LDA predicts that InBAsP (Pmm2) (remark: doubtful) has a density of states within about 0.2 eV of the Fermi level of 0.093 states/eV per atom. WC predicts that ZrTiNb4N6 (C2) (pressurized to 3 GPa) has a theoretical band gap of 0.00 eV. PBEsol predicts that CrFePd6 (I4mm) has a magnetic moment of 0.82 μB/atom. PBE+U predicts that Sr3TiFeO6 (R-3c) has a volume of 13.9 Å³/atom. PBE predicts that manganese diselenide (Pa-3) has a magnetic moment of 0.35 μB/atom. Experimentally, MnSe2 (P-3m1) has a saturation moment per atom of 1.3 μB (monolayer, film, approximate, MBE-grown on GaSe-seeded GaAs). MS2 gives RhCo (P-6m2) a density of states within about 0.2 eV of the Fermi level of 0.914 states/eV per atom, a mean Fermi velocity of 4.060 10⁵ m/s, a spin polarisation near the Fermi level of -43.34 % and a largest spin moment on one atom of 2.109 μB. mBJ gives Al5P3As2 (R3m) a theoretical smallest direct gap of 2.873 eV. PBEsol predicts that an ultrathin sheet of HfTiSe2Te2 (uniaxial strain εxx = +1%, x ∥ shortest lattice vector) (remark: doubtful) has a work function of 4.93 eV. PBEsol gives Al4AsSb3 (R3m) (+1% biaxial strain in the (0001) plane) a strain normal to the (0001) plane of -0.553 %. LDA gives Hf3ZrO8 (P-4m2) (-0.8% biaxial strain in the (110) plane) a volume of 10.5 Å³/atom. PBEsol gives niobium(III) nitride (Fm-3m) a volume of 10.4 Å³/atom. As measured, it has a volume of 10.57 Å³/atom (diffraction). r²SCAN gives SiGeP2O (P21) a hole mass (harmonic mean over directions) of 0.761 m_e. optB88-vdW predicts that Cd4SSeTe2 (P3m1) (+2% uniaxial strain along [0001]) has an energy relative to the unstrained cell of 1.892 meV/atom and a uniaxial stress, positive in tension of 0.970 GPa. rev-vdW-DF2 predicts that TiMoS2Te2 (P-6m2) (+1% (0001) biaxial strain) has a strain normal to the (0001) plane of -0.807 %. SevenNet-0 (machine-learned potential) gives Ti4VCrC4 (C2/m) a volume of 11.3 Å³/atom. PBEsol gives Ti2NbVSi8 (C222) ([010], [100] shear strain component = +4.5%) a density of states within about 0.4 eV of the Fermi level of 0.319 states/eV per atom, an energy relative to the unstrained cell of 8.146 meV/atom and a shear stress of 4.259 GPa. PET-MAD-S 1.6 (machine-learned potential) predicts that La3Pt3As4 (I-43d) has a formation energy of -1.25 eV/atom. SevenNet-l3i5+D3(BJ) (machine-learned potential) gives nitratine (nitrate of soda) (R-3c) (+0.75% (0001) biaxial strain) an energy relative to the unstrained cell of 0.272 meV/atom and a mean in-plane stress, positive in tension of 0.469 GPa. r²SCAN predicts that SnGe2SeTe2 (P-3m1) has a volume of 26.8 Å³/atom. PBE predicts that Fe2CoPdNi4 (Pmmm) (-2.25% [010] uniaxial strain) has a magnetic moment of 1.28 μB/atom. PBEsol gives an ultrathin sheet of aurous bromide (+6% in-plane uniaxial strain perpendicular to the shortest lattice vector, other dimensions fixed) an energy relative to the unstrained cell of 6.141 meV/atom and a uniaxial stress, positive in tension of 0.738 N/m. LDA predicts that SmMn2Si2 (I4/mmm) has a density of states within about 0.2 eV of the Fermi level of 2.486 states/eV per atom, a spin polarisation near the Fermi level of 73.49 % and a largest spin moment on one atom of 5.383 μB. vdW-DF-cx gives NiNbS4 (P-6m2) (+1.2% biaxial strain in the (0001) plane) a density of states within about 0.2 eV of the Fermi level of 0.535 states/eV per atom, an energy relative to the unstrained cell of 2.497 meV/atom and a mean in-plane stress, positive in tension of 2.086 GPa. PBE predicts that Sr2ScNbO6 (Pmm2) (remark: doubtful) has an electron effective mass of 1.30 m_e. PBE gives Cd7S2Se5 (Immm) (Immm ordering, 43% unlike pairs) a density of 6.467 g/cm³, a mean distance to the nearest neighbour of 2.808 Å, a lattice constant a of 4.005 Å, a lattice constant b of 5.681 Å and a lattice constant c of 28.12 Å. PBEsol gives Ag7MnAs4 (P-42m) (pressurized to 1 GPa) a magnetic moment of 0.25 μB/atom. HSE06@PBE predicts that In2SeS (R3m) (pressurized to 6 GPa) has a theoretical band gap of 1.36 eV. WC predicts that CdZn3O4 (Amm2) (using the MgZn3O4 cell parameters) has an electron effective mass of 0.12 m_e. r²SCAN gives NaYMnO4 (Pbcm) a magnetic moment of 0.43 μB/atom. PBE predicts that TaVCSi (R3m) (+2.25% (0001) biaxial strain) has a theoretical band gap of 0.00 eV. PBE0@PBE predicts that Sn3S5Se (P3m1) (-0.75% (0001) biaxial strain) has a theoretical smallest direct gap of 2.671 eV. PET-OMat-S (machine-learned potential) predicts that PdSn4 (Ccce) (-1.5% (100) biaxial strain) has a volume of 24.5 Å³/atom. In the lab, unstrained PdSn4 (Ccce) shows a volume of 23.55 Å³/atom (diffraction).